DFT results

With r2SCAN+U+rVV10, we obtain for FeCl2 [P42/nmc] an atomic volume of 24.4 Å³/atom. Experimentally, FeCl2 (R-3m) has a volume of 21.91 Å³/atom (diffraction).
Calculations on LaAs2 [P-1] with r2SCAN yield an atomic volume of 25.5 Å³/atom. Experimentally, LaAs2 (Cc) has a volume of 24.90 Å³/atom (295 K, diffraction).
With r2SCAN, we obtain for Zr2CaBaO6 [R32] an atomic volume of 14.0 Å³/atom.
With r2SCAN, we obtain for BPO4 [P2/c] an atomic volume of 9.8 Å³/atom. In the lab, BPO4 (P3121) shows a volume of 9.48 Å³/atom (diffraction).
Calculations on BaV4O9 [P2/c] with r2SCAN+U yield an atomic volume of 12.0 Å³/atom. In the lab, it shows a volume of 11.73 Å³/atom (250 K, diffraction).
Calculations on ZnFe2O4 [R3m] with r2SCAN yield an atomic volume of 10.6 Å³/atom. Experimentally, ZnFe2O4 (Fd-3m) has a volume of 10.74 Å³/atom (diffraction).
With r2SCAN, we obtain for layered NbLiO2 an atomic volume of 9.5 Å³/atom. Experimentally, NbLiO2 (P63/mmc) has a volume of 9.66 Å³/atom (diffraction).
Calculations on GaCsCl4 [I-4] with optB86b-vdW yield an atomic volume of 29.7 Å³/atom. Measurements on GaCsCl4 (Pnma) find a volume of 32.73 Å³/atom (diffraction).
With PBE, we obtain for MgNa2GeO4 [Pc] an atomic volume of 13.9 Å³/atom.
Calculations on Sc4I3Cl3 [Cm] with r2SCAN+rVV10 yield an atomic volume of 29.4 Å³/atom.
With r2SCAN+D4, we obtain for S2O2Cl5 [R3] an atomic volume of 24.4 Å³/atom.
With r2SCAN, we obtain for V2MnO6 [C222] an atomic volume of 19.3 Å³/atom. Experiment gives V2MnO6 (C2/m) a volume of 11.39 Å³/atom (diffraction).
Calculations on ε-NbN [P63/mmc] with r2SCAN yield an atomic volume of 10.7 Å³/atom. In experiments on NbN (Fm-3m), the volume is 10.50 Å³/atom (diffraction).
With rev-vdW-DF2, we obtain for NbNaOBr4 [P1] an atomic volume of 26.8 Å³/atom.
Calculations on RbCaAs [P-6m2] with r2SCAN yield an atomic volume of 38.9 Å³/atom.
Calculations on Fe3Co4Ga [Im-3m] with PBE yield an atomic volume of 11.7 Å³/atom.